Calculated properties

K₃SbSe₄ (potassium tetraselenoantimonate) (R3c) by HSE06 hybrid DFT → computed least direct gap 2.39 eV
ordered Mg₀.₅Hg₀.₅Te (R3m) by HSE06 hybrid DFT → computed least direct gap 0.99 eV, computed band gap with spin-orbit coupling 0.69 eV
ordered CdSe₀.₂S₀.₈ (Cmc2₁) by HSE06 hybrid DFT → computed least direct gap 2.07 eV
Ag₂HgSiSe₃S (Pmn2₁) by r2SCAN+rVV10 → computed least direct gap 0.61 eV
TiSn₂O₄ (P4₂/mbc) by HSE06 hybrid DFT → computed least direct gap 2.09 eV, density 5.38 g/cm³, energy above competing phases 34 meV/atom [expt.: band gap 1.5 eV (powder, surface photovoltage spectroscopy)]
La₂Zr₂O₅S₂ (I4/mmm) by r2SCAN meta-GGA → computed least direct gap 2.65 eV
ScAsTe (Pnma) by r2SCAN meta-GGA → computed least direct gap 0.36 eV, computed band gap with spin-orbit coupling 0.27 eV
fluorite hafnium oxide by HSE06 hybrid DFT → computed least direct gap 5.41 eV [expt.: HfO2 (monoclinic, P21/c): smallest direct gap 5.61 eV (powder, 300 K, diffuse reflectance)]